Simulation summary

- PtNiSi2 (space group P21/m): LDA volume per atom 13.2 Å³/atom
- ferruccite (NaBF4) (space group Cmcm): PBEsol volume per atom 12.0 Å³/atom; vs experimental value: volume = 12.11 Å³/atom (diffraction)
- Sn2GeSi2C (space group Cm): r2SCAN volume per atom 20.8 Å³/atom
- La7YHf6 (space group Amm2): r2SCAN volume per atom 29.7 Å³/atom
- Ba2SrCaSeS3 (space group Pm): HSE06 volume per atom 29.8 Å³/atom
- CaNi2Pd2Ga6 (space group Amm2): r2SCAN volume per atom 15.8 Å³/atom
- Ir3Sn4 (space group P-1): SevenNet-0 (machine-learned potential) volume per atom 20.6 Å³/atom
- Ti3Rh3Pt3CuPd2 (space group P-1): HSE06 volume per atom 14.2 Å³/atom
- Hf3TiIn2Al2 (space group I4mm): PET-OMAD-S (machine-learned potential) volume per atom 19.0 Å³/atom
- PdSn4 (space group P4/nbm): PET-OMAD-S (machine-learned potential) volume per atom 23.4 Å³/atom; vs experimental value: PdSn4 (Aea2): volume = 23.55 Å³/atom (diffraction)
- Pt2S3Se (space group Cm): r2SCAN+D3(BJ) volume per atom 19.2 Å³/atom
- MgAu4CuAl2 (space group R-3m): PBEsol volume per atom 15.7 Å³/atom
- TaNb3Ni4Pt4 (space group Pmm2): PBEsol volume per atom 14.2 Å³/atom
- ZrPtGe (space group P63mc): PBEsol volume per atom 17.5 Å³/atom; vs experimental value: ZrPtGe (Pnma): volume = 16.91 Å³/atom (295 K, diffraction)
- In3Ga2AsSb4 (space group Imm2): r2SCAN+D4 volume per atom 30.9 Å³/atom
- uranium difluoride dioxide (space group R-3m): rVV10+SOC volume per atom 15.6 Å³/atom; vs experimental value: volume = 16.03 Å³/atom (diffraction)
- Ir2Rh (space group Immm): PBEsol volume per atom 13.8 Å³/atom
- MnAgZn (space group P4/nmm): r2SCAN+rVV10 volume per atom 13.5 Å³/atom
- Mg2CdHgSe4 (space group I-4): PET-OMAD-S (machine-learned potential) volume per atom 27.3 Å³/atom
- copper indium selenide (space group I-42m): OFR2 volume per atom 25.7 Å³/atom; vs experimental value: CuInSe2 (I-42d): volume = 24.30 Å³/atom (293 K, diffraction)
- Ga5As2Sb3 (space group I-4m2): HSE06 volume per atom 26.4 Å³/atom
- Ti4Co2Al5 (space group P2/m): PBEsol volume per atom 15.0 Å³/atom
- In2MnHfTiS6 (space group C2): PBEsol volume per atom 21.1 Å³/atom
- OsOCl2 (space group Immm): r2SCAN+D3(BJ) volume per atom 18.4 Å³/atom
- Mg4NiCu2 (space group R-3m): SevenNet-l3i5 (machine-learned potential) volume per atom 17.1 Å³/atom
- MgCd2S2Se (space group Imm2): r2SCAN+SOC volume per atom 25.6 Å³/atom
- MgBeCd2Te4 (space group Cm): PBEsol volume per atom 30.6 Å³/atom
- WRu2Zn (space group Fm-3m): r2SCAN volume per atom 14.0 Å³/atom
- Ru2Rh2NiAl5 (space group P4mm): PET-OMat-S (machine-learned potential) volume per atom 13.3 Å³/atom
- LaAu4AgGa2 (space group R-3m): r2SCAN volume per atom 20.1 Å³/atom
- CuSbSeTe (space group C2/m): MACE-MPA-0+D3(BJ) (machine-learned potential) volume per atom 24.7 Å³/atom
- Pt3Pd7 (space group C2/m): r2SCAN volume per atom 15.0 Å³/atom